Calculated properties

According to HSE03, an atomically thin sheet of CuI has a computed smallest direct gap of 3.097 eV.
According to PET-OMAD-S (machine-learned potential), ordered In0.5Ga0.5Sb0.75P0.25 [Cmm2] (1 + 1 superlattice) has a volume of 29.1 Å³ per atom.
At the PET-MAD-S 1.6 (machine-learned potential) level, PbSnSi4Ge6 [Pmm2] (1 + 1 superlattice) shows a bulk modulus of 66 GPa.
At the DFT-PBE level, Ni3Sn [Pmmn] shows a computed band gap of 0.00 eV. Measurements on Ni3Sn (P63/mmc) find a band gap of 0 eV (metallic, no gap).
At the DFT-PBE level, Al2VHfSb2 [F222] shows a formation energy of -0.14 eV per atom.
At the revPBE level, Ni4PdFeMn2 [P-4m2] (1 + 1 superlattice) shows a density of states within about 0.4 eV of the Fermi level of 1.090 states/eV per atom, a spin polarisation near the Fermi level of -10.34 % and a largest spin moment on one atom of 3.120 μB.
According to DFT-r2SCAN, ordered Ba1.5Sr0.5Bi [Immm] (remark: doubtful: it includes the strain energy of another functional's geometry) has a formation energy of -0.96 eV per atom.
At the PBE+D3(BJ) level, an atomically thin sheet of WS2 (two layers, turned 180°, S over S) shows an ionization energy of 5.47 eV.
According to SCAN, Si6GeCSn4 [P-4m2] (1 + 1 superlattice) has a density of states within about 0.4 eV of the Fermi level of 0.194 states/eV per atom.
According to DFT-PBEsol, chalcopyrite AlAgSe2 has a computed band gap of 1.08 eV. Experimentally, AlAgSe2 (I-42d) has a band gap of 2.55 eV (chalcopyrite).
According to PET-OMAD-S (machine-learned potential), WTaSi2C4 [I-4] (1 + 1 superlattice) has a bulk modulus of 213 GPa.
At the DFT-PBE level, an atomically thin sheet of PtS2 (two layers, parallel, S over S) shows an ionization energy of 6.02 eV.
According to DFT-PBE, Cu [Fm-3m] has a density of 8.811 g/cm³, a mean distance to the nearest neighbour of 2.568 Å, a lattice constant a of 3.632 Å and a mean distance from Cu to its 12 nearest neighbours of 2.568 Å. Experimentally, it has a density of 8900 kg/m³ (300 K) and a = 3.615 Å (face-centered cubic, 300 K).
According to DFT (LDA), SnCoCuMn2Ge [P-6m2] (1 + 1 superlattice) has a magnetic moment of 1.16 μB per atom.
At the DFT-PBE level, ordered Cs0.5K0.5SnI3 [P4/mmm] (2 + 2 superlattice) shows a density of 3.914 g/cm³, a mean distance to the nearest neighbour of 3.387 Å, a lattice constant a of 6.285 Å, a lattice constant c of 25.14 Å, a mean distance from Cs to its 12 nearest neighbours of 4.478 Å and a mean distance from K to its 12 nearest neighbours of 4.412 Å.
According to PET-OMat-S+D3(BJ) (machine-learned potential), ordered Hg0.5Zn0.5Se0.5Te0.25S0.25 [P3m1] (1 + 1 superlattice) has a volume of 26.3 Å³ per atom.
At the PBE+D3 level, BaO2 [Cmcm] shows an electron effective mass of 0.90 electron masses.
According to BLYP, FeCrCN [P3m1] (1 + 1 superlattice) (remark: doubtful: it includes the strain energy of another functional's geometry) has a formation energy of -0.08 eV per atom.
According to DFT-r2SCAN, an atomically thin sheet of NbS2 (two layers, parallel, S over a deeper S) has a work function of 5.50 eV.
At the DFT-PBEsol level, NiFeB2 [P21/m] (2 + 2 superlattice) shows a mean distance from Fe to its 7 nearest neighbours of 2.096 Å and a mean distance from Ni to its 7 nearest neighbours of 2.125 Å.
At the DFT-r2SCAN level, MoB2 [P63/mmc] shows a density of states within about 0.4 eV of the Fermi level of 0.248 states/eV per atom.
At the vdW-DF-C09 level, ordered LiTa0.5Nb0.5O3 [R3] (1 + 1 superlattice) shows a computed band gap of 3.40 eV.
At the DFT-PBE level, GaInAlP2As [Pmm2] (1 + 1 superlattice) (remark: doubtful) shows a static dielectric constant of 13.6.
According to DFT-PBE, InNiCuSb [Pm] (1 + 1 superlattice) has a volume of 17.6 Å³ per atom.